Calculated properties

HSE06 hybrid DFT gives V3MoO6 (R3) (remark: doubtful) a net magnetization of 0.30 μB per atom.

HSE06@PBE gives 14H-SiC (P3m1, no. 156) (biaxial ε_∥ = -1.2%, (0001) plane) a calculated E_g of 2.69 eV. As measured, unstrained SiC (6H, P63mc) has a band gap of 3.05 eV.

PET-OMat-S (machine-learned potential) gives cubic CdS (F-43m, no. 216) (+2% strain applied along the [001] axis) a cell volume per atom of 26.2 Å³ per atom. As measured, unstrained CdS (F-43m) has a volume of 24.81 Å³/atom (diffraction).

DFT (PBE) predicts that cubic SrSnO3 (Pm-3m) has a shear modulus (VRH average) of 88.13 GPa, a VRH-averaged elastic modulus E of 219.3 GPa, a c11 of 277.8 GPa, a c12 of 75.14 GPa and a c44 of 80.29 GPa.

DFT (PBE) gives rhombohedral Mg5Hg3S4Se4 (R3m, no. 160) (biaxial ε_∥ = -1.5%, (0001) plane) a lattice constant a of 4.144 angstrom, a unit-cell edge length c of 83.59 angstrom, a crystal density of 4.679 g/cm³, an average nearest-neighbor distance ⟨d_NN⟩ of 2.540 angstrom, a smallest first-neighbour distance of magnesium of 2.463 angstrom and a longest Mg bond length in the first coordination shell of 2.596 angstrom.

PBE+U predicts that tetragonal EuAu2CdGe (P4/nmm, no. 129) has a lattice constant a of 6.457 angstrom and a unit-cell edge length c of 5.655 angstrom.

PBEsol+U predicts that rhombohedral MgZnSe2 (R3m, no. 160) (external pressure of 4.5 GPa) has a hole effective mass m_h* harmonically averaged over directions of 0.369 m0.

HSE06 hybrid DFT gives orthorhombic Na2MnCl4 (Pbam, no. 55) (+3% strain applied along the [001] axis) a calculated E_g of 4.97 eV.

optB88-vdW gives orthorhombic PbGeS2 (Pmc21, no. 26) (-1% strain applied along the [100] axis) a hole effective mass m_h* harmonically averaged over directions of 0.624 m0, a strain-induced change in total energy of 0.363 meV per atom and a σ (uniaxial, tension positive) of -0.459 GPa.

r2SCAN meta-GGA predicts that L12 Pd3Fe (Pm-3m) has a net magnetization of 1.10 μB per atom. Experiment gives Pd3Fe (Pm-3m) a saturation moment per atom of 1.1 μB (Cu3Au type, atomically ordered, low temperature).

MACE-MPA-0 (machine-learned potential) gives InGa5As5Sb (P3m1) a c44 of 22.76 GPa, a Poisson's ratio (Voigt–Reuss–Hill average) of 0.287, a Vickers hardness predicted by an empirical model of 4.014 GPa, a longitudinal sound velocity v_l (polycrystalline) of 4.153 km/s, a speed of sound (shear waves, polycrystal) of 2.272 km/s and a θ_D from the mean sound velocity of 255.3 K.

r2SCAN meta-GGA predicts that rhombohedral SrAl2TiO6 (R32, no. 155) (external pressure of 6 GPa) has a lattice constant a of 5.148 angstrom, a unit-cell edge length c of 12.74 angstrom, a crystal density of 4.862 g/cm³, an average nearest-neighbor distance ⟨d_NN⟩ of 1.901 angstrom, a smallest first-neighbour distance of titanium of 1.910 angstrom and a longest Ti bond length in the first coordination shell of 1.910 angstrom.

PET-OMat-S (machine-learned potential) predicts that trigonal PtZrS4 (P-3m1, no. 164) (remark: doubtful: it includes the strain energy of another functional's geometry) has an E_form of -0.94 eV atom⁻¹.

PBE+D3(BJ) predicts that monoclinic Ga3AlP3As (Cm, no. 8) (biaxial ε_∥ = +3%, (001) plane) has a hole effective mass m_h* harmonically averaged over directions of 0.180 m0.

DFT (PBEsol) gives delta-WN (P-6m2) (+0.5% uniaxial strain along [1-100]) a lattice constant a of 2.857 angstrom, a unit-cell edge length c of 2.873 angstrom, a crystal density of 16.22 g/cm³, an average nearest-neighbor distance ⟨d_NN⟩ of 2.184 angstrom, a smallest first-neighbour distance of tungsten of 2.184 angstrom and a longest W bond length in the first coordination shell of 2.188 angstrom. Experimentally, unstrained WN (MoC type, hexagonal, P-6m2) has a = 2.899, c = 2.832 Å. Experimentally, unstrained WN (hexagonal, P-6m2) has a density of 15940 kg/m³.

DFT (PBE) gives rhombohedral NaLaO2 (R-3m, no. 166) (remark: doubtful) a lowest zone-centre optic mode frequency (negative when imaginary) of 113.7 cm-1.

r2SCAN+D3(BJ) gives GeSi3O8 (C2/m) an effective mass of electrons of 0.43 m0.

DFT (PBEsol) predicts that monoclinic RuIr3Si8 (C2/m, no. 12) has a N(E) within ~0.4 eV of E_F of 0.448 states/eV per atom.

BLYP predicts that tetragonal CuO (P42/mnm, no. 136) has a N(E) within ~0.2 eV of E_F of 1.162 states/eV per atom.

r2SCAN meta-GGA predicts that YbSi (Cmcm) (+1.6% uniaxial strain along [100]) has a longest Si bond length in the first coordination shell of 2.422 angstrom and a mean transverse strain ε_trans of -0.388 %.

AM05 gives monoclinic TlBiTeSe (C2/m, no. 12) an effective mass of electrons of 0.10 m0.

DFT (PBEsol) predicts that tetragonal Mn3CoCu2Al6 (P4/mmm, no. 123) (external pressure of 5 GPa) has a net magnetization of 0.47 μB per atom.

r2SCAN meta-GGA predicts that monoclinic Mg4HfSiO8 (C2/m, no. 12) has a cell volume per atom of 10.6 Å³ per atom.

r2SCAN meta-GGA gives monoclinic TaIrO4 (P21/c, no. 14) (external pressure of 20 GPa) (remark: doubtful) a hole effective mass m_h* harmonically averaged over directions of 1.086 m0.

r2SCAN meta-GGA predicts that trigonal HgBe3S3Se (P3m1, no. 156) has a calculated E_g of 0.58 eV.

PBE+D3(BJ) predicts that romarchite (SnO) (biaxial ε_∥ = -1.2%, (001) plane) has an ε_zz (z normal to the (001) plane) of 0.796 %.

DFT-LDA predicts that tetragonal CaCoNiAs2 (I-4m2, no. 119) (biaxial ε_∥ = +1%, (110) plane) has a N(E) within ~0.2 eV of E_F of 0.877 states/eV per atom, a spin polarization around the Fermi energy of -21.08 % and a highest spin moment of any atom of 0.389 μB.

r2SCAN meta-GGA gives orthorhombic Ti3MoAl8 (Amm2, no. 38) (+1.5% strain applied along the [100] axis) a lattice constant a of 8.006 angstrom, a b of 3.871 angstrom, a unit-cell edge length c of 12.06 angstrom, a crystal density of 4.047 g/cm³, an average nearest-neighbor distance ⟨d_NN⟩ of 2.688 angstrom and a smallest first-neighbour distance of titanium of 2.687 angstrom.

HSE06 hybrid DFT gives tetragonal HfWO5 (I4mm, no. 107) a calculated minimum direct energy gap of 2.938 eV.

DFT (PBEsol) predicts that Si5GeSb8 (Pm) (+3% uniaxial strain along [100]) (remark: doubtful) has a N(E) within ~0.4 eV of E_F of 0.318 states/eV per atom.

DFT (PBE) gives ScIr6AsP3 (P-6) a cell volume per atom of 15.2 Å³ per atom.

PET-OMat-S+D3(BJ) (machine-learned potential) gives monoclinic In4Ga2P3As3 (Cm, no. 8) a shear modulus (VRH average) of 31.62 GPa, a VRH-averaged elastic modulus E of 81.16 GPa, a Poisson's ratio (Voigt–Reuss–Hill average) of 0.283, a Vickers hardness predicted by an empirical model of 4.775 GPa, a longitudinal sound velocity v_l (polycrystalline) of 4.549 km/s and a speed of sound (shear waves, polycrystal) of 2.502 km/s.